First-principles data

Ta₂NbN₃ [P6₃/mmc] by PET-MAD-S 1.6 (machine-learned potential) => V/N 10.8 Å^3/atom
Zr₈Fe₃Ni [P422] by mBEEF => V/N 18.3 Å^3/atom
CaMgInZn₃ [I4/mmm] by r²SCAN => V/N 20.1 Å^3/atom
Li₂ZnSnSe₂Te₂ [C2] by r2SCAN+rVV10 => V/N 27.1 Å^3/atom
InGaZnO4 [R3m], -1% biaxial strain in the (0001) plane by r²SCAN => V/N 11.6 Å^3/atom
Sc₆AsPS₄ [C2/m] by PET-MAD-S 1.6 (machine-learned potential) => V/N 18.4 Å^3/atom
HfLuB4 [Pmmm] by r²SCAN => V/N 10.5 Å^3/atom
LiO [P6̄m2] by WC => V/N 8.3 Å^3/atom; vs lab value: LiO (P63/mmc): volume 8.47 Å³/atom (diffraction)
CeHCl₂ [P6₃/mmc] by LDA => V/N 20.3 Å^3/atom
Co2Si [Fm-3m], -1% biaxial strain in the (001) plane by OFR2 => V/N 11.7 Å^3/atom; vs lab value: unstrained Co2Si (Pnma): volume 10.89 Å³/atom (diffraction)
TiRu4Al3 [I4/mmm] by r²SCAN => V/N 13.6 Å^3/atom
ordered Sn₀.₂₅Si₀.₇₅ [P4̄m2] by PBEsol => V/N 23.2 Å^3/atom
BeZn3SeS3 [Pmm2] by vdW-DF3-opt2 => V/N 18.9 Å^3/atom
Mg₂HfZr₃In₆ [I4mm], 1.5 GPa by r²SCAN => V/N 21.6 Å^3/atom
Sn3O4 [P21/c], +1.2% biaxial strain in the (100) plane by r2SCAN+rVV10 => V/N 16.4 Å^3/atom
Ti₂MoAlN₂ [Imm2], 16 GPa by vdW-DF-cx => V/N 11.1 Å^3/atom
AgTl2AsTe2 [I-4m2] by HSE12s => V/N 33.5 Å^3/atom
InAl₂P₃ [Pmn2₁] by LDA => V/N 21.5 Å^3/atom
CdSnSeO₆ [P312] by PBEsol+D3 => V/N 12.3 Å^3/atom
ordered Zn₀.₅Hg₀.₅S [P4̄m2] by PET-OMat-S (machine-learned potential) => V/N 23.4 Å^3/atom
MgPdTe [F4̄3m] by HSE06 => V/N 21.3 Å^3/atom
Ca3Cd2As4 [C2/m] by HISS => V/N 24.3 Å^3/atom
Zn₄SSeTe₂ [P3m1] by r²SCAN => V/N 24.8 Å^3/atom
MoPt2-type WPt₂, +1% equibiaxial strain in (001) by r²SCAN => V/N 15.4 Å^3/atom
NbV₂C [Cmcm] by r²SCAN => V/N 11.8 Å^3/atom
KLa2NbO6 [C2/m] by HSE06 => V/N 15.7 Å^3/atom
Y₂ZnIn [Amm2] by r2SCAN+SOC => V/N 25.7 Å^3/atom
CGeSi3 [R3m] by r²SCAN => V/N 16.5 Å^3/atom
InGaTe₃ [Cmc2₁] by SCAN+rVV10 => V/N 32.1 Å^3/atom
CdSnZn₂Te₄ [I4̄], +0.75% [001] uniaxial strain by r²SCAN => V/N 34.1 Å^3/atom
TaVN [P31m] by r²SCAN => V/N 11.9 Å^3/atom
Au2CuZn4 [R-3m] by r2SCAN+SOC => V/N 15.7 Å^3/atom